{"formula": "NaMnInF6", "sg": "P321", "xc": "PBE+U", "largest atomic spin magnetic moment [Bohr magnetons]": 4.690}
{"formula": "HfNbVWO8", "sg": "Pmmm", "xc": "HSE", "largest atomic spin magnetic moment [Bohr magnetons]": 1.525}
{"formula": "Ba3RuFeO6", "sg": "R-3c", "xc": "PBE+U", "largest atomic spin magnetic moment [Bohr magnetons]": 3.830}
{"formula": "CuSeO4", "sg": "Cmcm", "xc": "PBEsol+U", "largest atomic spin magnetic moment [Bohr magnetons]": 0.741, "expt.": "CuSeO4 (Pnma): ordered moment = 0.9 μB (for Cu, give or take 0.1, at 7.2 K, by neutron diffraction, on a powder)"}
{"formula": "InScMn2O6", "sg": "P-3m1", "case": "-3.6% isotropic strain within the (0001) plane", "xc": "GGA-PBEsol", "largest atomic spin magnetic moment [Bohr magnetons]": 3.210, "E_strained − E_unstrained [meV/atom]": 30.23, "average in-plane stress (tensile positive) [GPa]": -12.20}
{"formula": "CaCo2O3", "sg": "Pmmn", "xc": "PBE+U", "largest atomic spin magnetic moment [Bohr magnetons]": 2.610}
{"formula": "NaTiSSe", "sg": "Pmm2", "case": "+2% biaxial strain in the (001) plane", "xc": "HSE", "largest atomic spin magnetic moment [Bohr magnetons]": 0.965}
{"formula": "Ca2CrOF6", "sg": "Cc", "xc": "PBE+U", "largest atomic spin magnetic moment [Bohr magnetons]": 2.270}